DFT results

Within M08-SO, AlKTe2 [P42/m] (biaxially strained by +3% in the (001) plane) is found to have a calculated Eg of 4.3 eV.
Within DFT-HSE06, Hg3MgSe4 [Pc] (uniaxially strained by +2% along [001], zero transverse strain) is found to have a calculated Eg of 0.5 eV.
CoZnRbH6 [P312] was studied in DFT-r2SCAN, where its calculated Eg equals 2.1 eV.
Within DFT-HSE06, Cr3MnSe8 [R-3m] (-4.5% biaxial strain in the (0001) plane) is found to have a calculated Eg of 0.0 eV.
C6H4BrNO [P21/c] (under an applied pressure of 6 GPa) was studied in SCAN0, where its calculated Eg equals 4.7 eV.
CO2 [P42/mnm] (at 4 GPa) was studied in HSE06+D3, where its calculated Eg equals 8.5 eV.
Within HSE06+D3(BJ), IrAgCuBr6 [R3] (biaxially strained by +2.4% in the (0001) plane) is found to have a calculated Eg of 0.0 eV.
Within AM05, PbTlIBr2 [Cmc21] is found to have a calculated Eg of 2.4 eV.
Within HSE03, CS2 (carbon disulphide) [P42/mnm] is found to have a calculated Eg of 3.8 eV.
UCa2P2O10 [C2/m] was studied in DFT-HSE06, where its calculated Eg equals 4.1 eV.
When GaSb (P63mc) is measured, the band gap is 0.84 eV (nanostructure, monochromated valence EELS onset). Within DFT-r2SCAN, wurtzite GaSb [P63mc] is found to have a calculated Eg of 0.4 eV.
Within DFT-PBEsol, a free-standing 2D crystal of HfS2 (hafnium disulphide) is found to have a calculated Eg of 1.1 eV.
Mn4SSe2Te [Pmm2] (at 2 GPa) was studied in DFT-r2SCAN, where its calculated Eg equals 0.4 eV.
Sn2ZnHgSb4 [Fmm2] was studied in DFT-HSE06, where its calculated Eg equals 0.0 eV.
In experiments on unstrained VB2 (P6/mmm), the band gap is 0 eV (a metal, no gap). AlB2-type vanadium diboride (same cell size and shape as MnB2) was studied in SOGGA11 (remark: doubtful: it relaxed to a cell whose proportions differ from the given one's by over 8%), where its calculated Eg equals 0.0 eV.
Ag3K2FrSb2 [R-3m] was studied in DFT-HSE06, where its calculated Eg equals 1.6 eV.
Within optB86b-vdW, AlPbMn2 [P4/mmm] is found to have a calculated Eg of 0.0 eV.
Pt3Mo [Pmmn] was studied in MS-B86bl, where its calculated Eg equals 0.0 eV.
Experiment gives unstrained MoN (P63mc) a band gap of 0 eV (a metal, no gap). NiAs-type molybdenum mononitride [P63/mmc] (shear strain of +5.4% between the [11-20] and [1-100] directions) was studied in DFT-HSE06, where its calculated Eg equals 0.0 eV.
CAl4Cl6O [R3m] was studied in DFT (LDA), where its calculated Eg equals 2.3 eV.
SrTeWO6 [P3] (same cell size and shape as BaTeWO6) was studied in DFT-HSE06, where its calculated Eg equals 4.3 eV.
Within DFT-HSE06, NbAlPb2O6 [Fm-3m] (same cell size and shape as Ba2AlNbO6) is found to have a calculated Eg of 3.8 eV.
C18H14N2O2Te2 [P21/c] was studied in DD-r²SCANH, where its calculated Eg equals 3.0 eV.
Within r²SCAN+rVV10, Zn6NiMn [I4/mmm] is found to have a calculated Eg of 0.0 eV.
Within HSE12s, CuCoSnSe4 [Imma] (on the lattice of CuCoSnS4) is found to have a calculated Eg of 0.7 eV.
C8H6BrN3O2 [P-1] was studied in HSE06+D3(BJ), where its calculated Eg equals 3.8 eV.
Within HSE06+D3, ZrSn2S4Se2 [Cm] is found to have a calculated Eg of 1.2 eV.
Within DFT (LDA), Zn3Au5PdMg3 [Imm2] (uniaxially strained by +1.5% along [100]) is found to have a calculated Eg of 0.0 eV.
Ta2SiGe [Pmc21] was studied in DFT-r2SCAN, where its calculated Eg equals 0.0 eV.
Within rSCAN, MnCu4Al5 [P4/mmm] (on the lattice of MnCu4Zn5) is found to have a calculated Eg of 0.0 eV.
Rb2GeBr3Cl2I [Cm] was studied in DFT-HSE06, where its calculated Eg equals 1.4 eV.
Within vdW-DF-cx, Mg5TeSe4 [Immm] is found to have a calculated Eg of 1.1 eV.